Calculated properties

We ran PBE on MgScGaO$_4$ (R3m) and found that its hole mass (harmonic mean over directions) is 1.435 m_e.

When MgHfB$_4$ (Pmmm) is calculated with SevenNet-0 (machine-learned potential), the bulk modulus is 184 GPa.

When Ni$_3$B (Pnma) (-1.2% uniaxial strain along [010]) is calculated with SCAN, the density of states within about 0.4 eV of the Fermi level is 0.848 states/eV per atom.

We ran PBE+D3(BJ) on SiO$_2$ (C2/c) (-4.5% uniaxial strain along [010]) (remark: doubtful) and found that its hole mass (harmonic mean over directions) is 3.581 m_e.

When Ga$_2$AlP$_2$As (P3m1) (-3.6% biaxial strain in the (0001) plane) is calculated with HSE06@PBE, the calculated band gap is 1.5 eV.

We ran PBEsol on purple plague (AuAl$_2$) (Fm$\bar{3}$m) and found that its lowest optical phonon at the zone centre (negative if imaginary) is 230.3 cm⁻¹.

When NbTi$_3$C$_2$Si$_2$ (Pmm2) (-0.5% biaxial strain in the (010) plane) is calculated with PBEsol, the lattice constant a is 2.941 Å, the lattice constant b is 5.658 Å, the lattice constant c is 6.436 Å, the density is 4.910 g/cm³, the mean distance to the nearest neighbour is 2.264 Å and the shortest distance from Si to its first shell of neighbours is 2.617 Å.

When CoNiSi$_4$ (R$\bar{3}$m) is calculated with LDA, the density of states within about 0.4 eV of the Fermi level is 0.208 states/eV per atom.

We ran PBEsol on SnSrHf2O6 (P4/mmm) (remark: doubtful) and found that its hole mass (harmonic mean over directions) is 1.463 m_e.

We ran PBEsol on FeCoO$_2$ (P3m1) and found that its lattice constant a is 3.057 Å, its lattice constant c is 13.79 Å, its density is 6.554 g/cm³ and its mean distance to the nearest neighbour is 2.096 Å.

When Al$_6$P$_4$SbAs (Cm) is calculated with r2SCAN, the lowest optical phonon at the zone centre (negative if imaginary) is 85.89 cm⁻¹.

When ordered HgS$_{0.25}$Se$_{0.75}$ (Pm) is calculated with PET-MAD-S 1.6+D3(BJ) (machine-learned potential), the shear modulus (Hill average) is 12.58 GPa, the Young's modulus (Hill average) is 34.85 GPa, the Poisson's ratio (Hill average) is 0.385, the longitudinal speed of sound in a polycrystal is 2.930 km/s, the transverse speed of sound in a polycrystal is 1.267 km/s and the elastic Debye temperature is 139.7 K.

When L10 CoPt (P4/mmm) (no spin) is calculated with PBEsol, the volume is 13 Å³/atom. Measurements on CoPt (P4/mmm) find a volume of 13.34 Å³/atom (diffraction).

We ran PBEsol on ordered Mg$_{0.25}$Cd$_{0.25}$Zn$_{0.5}$S (P3m1) (+3% uniaxial strain along [0001], other dimensions held) (remark: without LO-TO splitting) and found that its highest zone-center phonon is 361 cm-1.

We ran PET-OMAD-S (machine-learned potential) on ordered W$_{0.5}$Mo$_{1.5}$N (Imm2) and found that its volume is 12 Å³/atom.

When AuP$_2$SbSe$_6$ (C2) is calculated with r2SCAN+D3(BJ), the density is 5.562 g/cm³, the mean distance to the nearest neighbour is 2.284 Å, the lattice constant a is 6.490 Å, the lattice constant b is 11.63 Å, the lattice constant c is 7.073 Å and the β of the conventional cell is 107.1 °.

We ran bond-order (force field) on ordered Cd$_{0.25}$Zn$_{0.75}$Te (Amm2) (+2.4% uniaxial strain along [001]) and found that its volume is 29 Å³/atom.

When Ni$_6$CSi$_2$ (P$\bar{6}$2m) is calculated with PW91, the density of states within about 0.2 eV of the Fermi level is 0.313 states/eV per atom.

We ran PBE on RbLi2CuS2 (P-6m2) (remark: doubtful) and found that its density of states within about 0.2 eV of the Fermi level is 0.068 states/eV per atom.

When PbZnSe$_2$ (P3m1) (at 4 GPa) is calculated with PBE0@PBE, the calculated smallest direct gap is 2.504 eV.

When fluorite-type BaF$_2$ (-3% biaxial strain in the (110) plane) is calculated with MACE-MPA-0 (machine-learned potential), the lowest optical phonon at the zone centre (negative if imaginary) is 159.0 cm⁻¹.

We ran Stillinger-Weber (force field) on Hg4Zn4S7Se (P3m1) (-1.5% uniaxial strain along [0001]) and found that its lowest optical phonon at the zone centre (negative if imaginary) is 24.59 cm⁻¹.

We ran PBEsol on Zr$_2$W$_3$N$_5$ (R$\bar{3}$m) and found that its density of states within about 0.2 eV of the Fermi level is 0.497 states/eV per atom.

We ran PET-OMAD-S (machine-learned potential) on Ag$_5$CdAl$_2$ (Pmm2) and found that its shear modulus (Hill average) is 35.56 GPa and its Young's modulus (Hill average) is 95.65 GPa.